Simulation summary

Hf<sub>2</sub>N<sub>3</sub>Ta (C2/m) / DFT (LDA) / density of states within about 0.4 eV of the Fermi level: 0.317 states/eV per atom
trigonal Re₂SSe₃ (No. 164) / r²SCAN+rVV10 / density of states within about 0.4 eV of the Fermi level: 0.624 states/eV per atom
Ag<sub>4</sub>NiPdY<sub>6</sub> (C2/m) / TM / density of states within about 0.4 eV of the Fermi level: 0.734 states/eV per atom
C<sub>6</sub>MoNb<sub>2</sub>TaTi<sub>2</sub> (C2), -1.5% biaxial strain in the (001) plane / vdW-DF3-opt2 / density of states within about 0.4 eV of the Fermi level: 0.342 states/eV per atom
Se<sub>8</sub>Sn<sub>3</sub>Ti (P2/m), +2.4% uniaxial strain along [100] / DFT-r2SCAN / density of states within about 0.4 eV of the Fermi level: 0.231 states/eV per atom
C<sub>2</sub>La<sub>2</sub>Pb<sub>3</sub>SiW<sub>4</sub> (I4mm) / HISS / density of states within about 0.4 eV of the Fermi level: 0.331 states/eV per atom
GaIn<sub>3</sub>Pd<sub>6</sub>Tl<sub>2</sub> (Cmmm) / DFT-PBEsol / density of states within about 0.4 eV of the Fermi level: 0.348 states/eV per atom
Ca<sub>3</sub>N<sub>6</sub>W<sub>2</sub> (I4/mmm), -3.6% biaxial strain in the (001) plane, other dimensions held / MS1 / density of states within about 0.4 eV of the Fermi level: 0.082 states/eV per atom
HfIn<sub>3</sub>Ta<sub>2</sub>Ti<sub>6</sub> (Cmmm) / DFT (LDA) / density of states within about 0.4 eV of the Fermi level: 1.192 states/eV per atom
GeHfMo (Pnma), +1% biaxial strain in the (010) plane / HISS / density of states within about 0.4 eV of the Fermi level: 0.307 states/eV per atom / energy relative to the unstrained cell: 3.043 meV/atom / mean in-plane stress, positive in tension: 2.953 GPa
N<sub>2</sub>SbSe<sub>2</sub> (C2/m) / rVV10 / density of states within about 0.4 eV of the Fermi level: 0.352 states/eV per atom
Ga<sub>3</sub>Hf<sub>2</sub>Rh<sub>6</sub>Zr (Immm) / AM05 / density of states within about 0.4 eV of the Fermi level: 0.310 states/eV per atom
B<sub>2</sub>CoIr<sub>2</sub>Sc (Cccm), -2% biaxial strain in the (010) plane / DFT (LDA) / density of states within about 0.4 eV of the Fermi level: 0.481 states/eV per atom
MnRu<sub>2</sub>Sn (P4/mmm) / AM05 / density of states within about 0.4 eV of the Fermi level: 0.538 states/eV per atom / spin polarisation near the Fermi level: 48.56 % / largest spin moment on one atom: 3.216 μB; vs observed: MnRu2Sn (Fm-3m): ordered moment = 3.4 μB (for Mn, 15 K, neutron powder diffraction)
B<sub>2</sub>FeNi<sub>2</sub>Pd (Fmm2) / MS1 (remark: not the ground state) / density of states within about 0.4 eV of the Fermi level: 0.639 states/eV per atom / spin polarisation near the Fermi level: -24.66 % / largest spin moment on one atom: 2.516 μB
Hf<sub>6</sub>N<sub>2</sub>O (P-31m) / HISS / density of states within about 0.4 eV of the Fermi level: 0.456 states/eV per atom
YNi4Sn (Cmmm) / SCAN+rVV10 / density of states within about 0.4 eV of the Fermi level: 0.752 states/eV per atom
IrPt<sub>10</sub>Rh (I4/mmm) / r²SCAN+D3(BJ)-ATM+SOC / density of states within about 0.4 eV of the Fermi level: 1.342 states/eV per atom
NW (P6<sub>3</sub>mc) / DFT-PBEsol / density of states within about 0.4 eV of the Fermi level: 0.394 states/eV per atom
C<sub>3</sub>NbSi<sub>2</sub> (P6<sub>3</sub>mc) / HSE12+SOC / density of states within about 0.4 eV of the Fermi level: 0.234 states/eV per atom
BaCuAg (Amm2) / r²SCAN+rVV10+SOC / density of states within about 0.4 eV of the Fermi level: 0.431 states/eV per atom
NbRh<sub>2</sub>Sn (I4/mmm) / DFT-PBEsol / density of states within about 0.4 eV of the Fermi level: 0.653 states/eV per atom / highest zone-centre vibration of the computed cell: 250.9 cm⁻¹
NSSc<sub>2</sub> (R-3m) / DFT (LDA) / density of states within about 0.4 eV of the Fermi level: 0.331 states/eV per atom
In5NAs4 (Imm2) / DFT-HSE06 / density of states within about 0.4 eV of the Fermi level: 0.028 states/eV per atom
Al<sub>6</sub>Nb<sub>2</sub>Pt<sub>3</sub>Ta (Cmmm) / AM05 / density of states within about 0.4 eV of the Fermi level: 0.448 states/eV per atom
TaHfSe4 (P2/m) / DFT (LDA) / density of states within about 0.4 eV of the Fermi level: 0.397 states/eV per atom
ZrV2N3 (R32), on the lattice of ZrNb2N3 / DFT-PBEsol / density of states within about 0.4 eV of the Fermi level: 0.519 states/eV per atom / spin polarisation near the Fermi level: -6.88 % / largest spin moment on one atom: 0.901 μB
ordered In<sub>2.5</sub>Ga<sub>0.5</sub>S<sub>4</sub> (I-4), +2% uniaxial strain along [110] / r²SCAN+D3(BJ)-ATM / density of states within about 0.4 eV of the Fermi level: 0.245 states/eV per atom / energy relative to the unstrained cell: 2.019 meV/atom / uniaxial stress, positive in tension: 1.381 GPa
Ta2Nb2NiPd (P4mm) / DFT-HSE06 / density of states within about 0.4 eV of the Fermi level: 0.625 states/eV per atom
Au<sub>2</sub>CuPd<sub>6</sub>Zn<sub>3</sub> (Cmmm), at 5 GPa / DFT-r2SCAN / density of states within about 0.4 eV of the Fermi level: 0.250 states/eV per atom
Co2PtNiAlSi (I212121), -1.5% biaxial strain in the (100) plane / optB88-vdW / density of states within about 0.4 eV of the Fermi level: 0.904 states/eV per atom
Cd<sub>5</sub>S<sub>2</sub>SnTe<sub>4</sub> (Cm), on the lattice of SnGe5S2Te4 / TASK / density of states within about 0.4 eV of the Fermi level: 0.095 states/eV per atom